| compound | space group | system | theory | remark | result | experiment |
|---|---|---|---|---|---|---|
| MgTe | Fm-3m | - | PBEsol on HSE06 bands with spin–orbit coupling | - | isotropic average of the electron mobility at T = 300 K 208.4 cm²/Vs; hole mobility at 300 K averaged over x, y and z 33.49 cm²/Vs | - |
| cubic rubidium hexabromotellurate | - | - | HSE06 | - | formation enthalpy -1.16 eV atom⁻¹ | - |
| CdLi2SiSe2STe | Cm | (001) in-plane biaxial strain of +2.4%, no out-of-plane cell relaxation | PBEsol | - | lowest optical phonon frequency at Γ (imaginary shown as negative) 52.90 cm⁻¹; relative permittivity εr (electronic contribution, averaged over directions) 6.168; isotropically averaged refractive index n(λ → ∞) 2.484 | - |
| V2Nb3N5 | P-6m2 | - | mBEEF | - | volume per atom 9.9 Å³/atom | - |
| Cd4Cu4As3P | I4mm | - | LDA | doubtful: it includes the strain energy of another functional's geometry | formation enthalpy 0.02 eV atom⁻¹ | - |
| Ta2NbMo2Rh | I4/mmm | - | PBEsol | - | formation enthalpy -0.25 eV atom⁻¹ | - |
| AlGa2BN4 | P-42m | under +0.75% shear between [100] and [001] | WC | - | computed min. direct gap 2.950 eV | - |
| Mg2V2O7 | C2/m | - | HSE06 | - | volume per atom 12.1 Å³/atom | Mg2V2O7 (P-1): volume 12.13 Å³/atom (diffraction) |